Computed values

| Formula | Symmetry | System | Theory | Remark | Result | measured |
|---|---|---|---|---|---|---|
| CsCl-type TlI | Pm-3m | neutral I monovacancy, 32-atom cell, I-rich | PBEsol | - | formation energy 2.2 eV | - |
| Y2C | - | (11-20) thin film, about 7 Å thick, with Lu for the outermost Y | PBE | - | calculated band gap 0.0 eV | - |
| ordered GaTe0.25Se0.5S0.25 | P3m1 | S-site Br, 1 in 4 | r²SCAN+D3(BJ) | doubtful: the moment doesn't fit the electron count, so bands are partly filled on this k-mesh | net spin magnetic moment per cell 0.666 μB; maximum local spin moment 0.039 μB | - |
| ordered Mg0.4Cd0.2Zn0.4S | R3m | - | PET-OMat-S (machine-learned potential) | without LO-TO splitting | highest-frequency Γ mode without LO–TO splitting 375 cm⁻¹ | - |
| Mo2CuAl5 | P4/mmm | - | r2SCAN | - | electronic density of states near the Fermi level (within about 0.4 eV) 0.125 states/eV per atom | - |
| hexagonal HgO | - | under -0.75% of biaxial strain in the (0001) plane | HSE06@PBE | - | calculated maximum gap around the Fermi energy 2.189 eV; calculated energy gap between occupied and unoccupied states 2.189 eV | unstrained HgO (Pnma): band gap = 2.2 eV |
| Sc2InN3 (110) | I4/mmm | 4.6 Å film | LDA | doubtful: it includes the strain energy of another functional's geometry | surface energy σ 1.4 J m⁻² | - |
| TaW | Cmmm | (010) surface, 6.9 Å film | PBE | - | surface energy σ 2.8 J m⁻² | - |
| CdHg3Se4 | P-43m | - | LDA | - | average volume per atom 28 Å3/atom | - |
| LaCuOSe | P4/nmm | - | r2SCAN | - | average volume per atom 18 Å3/atom | volume = 18.19 Å³/atom (diffraction) |
| CoNiSi4 | R-3m | (11-20) surface, 3.7 Å film | LDA | - | work function φ 4.9 eV | - |
| YAlO3 | - | (11-20) film, about 11 Å thick, with Se for the outermost O | revPBE | - | electron affinity χ 4.1 eV | - |
| Mg4GeSiO8 | Ima2 | Cu substituting for Mg (site 1 of 4), 1 in 8 | MACE-MPA-0 (machine-learned potential) | - | substitution energy 4.9 eV | - |
| NiPt | - | (110) thin film, about 12 Å thick ({100} on the underlying cubic axes), with Fe for the outermost Pt | PBE | - | electronic density of states near the Fermi level (within about 0.2 eV) 1.267 states/eV per atom; spin polarization P close to the Fermi level -61.10 %; maximum local spin moment 3.130 μB | - |
| ordered Al0.25In0.75Sb0.25As0.75 | R3m | neutral Sb on the Al site, 32-atom cell, from the pure elements | PBE | doubtful: it includes the strain energy of another functional's geometry | formation energy 2.3 eV | - |
| Janus PtSSe | P3m1 | two-dimensional (2D) nanosheet, 1 layer | PBE+D3(BJ) | doubtful | ionization potential 5.6 eV | - |
| rock-salt ZrN | Fm-3m | (110) surface, 9.7 Å film | r2SCAN | - | surface energy σ 2.8 J m⁻² | - |
| Bi2O2S (100) | I4/mmm | 3.8 Å film | LDA | - | ionization potential 5.2 eV | - |
| thortveitite-type In2Si2O7 (110) | - | 15.7 Å film | HSE06@PBE | - | calculated band gap 4.0 eV | - |
| Sn3S5Se | R3 | two-dimensional (2D) nanosheet, 2 layers | HSE06@PBE | - | calculated lowest direct bandgap 2.144 eV | - |
| TiNi2Al3 | P-3m1 | neutral Al monovacancy (next to 6 Al and 6 Ni), 24-atom cell, from the pure elements | RPBE | doubtful: it includes the strain energy of another functional's geometry | formation energy 1.7 eV | - |
| GeSi5 | C2/m | As substituting for Si (site 4 of 5), 10% As | PBEsol | - | a 14.35 angstrom; lattice parameter b 3.903 angstrom; cell length c 9.212 angstrom; average bond length at the dopant site (4 nearest neighbors) 2.435 angstrom; relative change in mean atomic volume 1.030 % | - |
| antifluorite Rb2Se | Fm-3m | (111) surface, 18.4 Å film | PBE | - | surface energy σ 0.1 J m⁻² | - |
| In5NAs4 (11-20) | R3m | 8.5 Å film | PBE | - | ionization potential 5.0 eV | - |